DFT results

Crystal & Symmetry & Case & Method & Computed band gap [eV] & observed \\
\hline
half-Heusler ZrCoSb & - & - & GW (G0W0@PBE) & 1.33 & - \\
perovskite KMgF$_3$ & #221 & - & HSE06@PBE & 9.49 & - \\
perovskite KZnF$_3$ & - & - & HSE06@PBE & 6.32 & - \\
CaZn$_2$As$_2$ & #164 & at 4 GPa & HSE06@PBE & 1.31 & - \\
cubic perovskite RbMgF$_3$ & - & - & GW (G0W0@PBEsol) & 11.27 & - \\
rock-salt TaC & Fm-3m & at 2.5 GPa & PBE & 0.00 & - \\
hexagonal diamond Si & P63/mmc & - & GW (G0W0@LDA) & 1.02 & band gap = 1.2 eV (4-layer polytype, optical transmission) \\
RhPtIr$_2$ & #123 & - & RPBE & 0.00 & - \\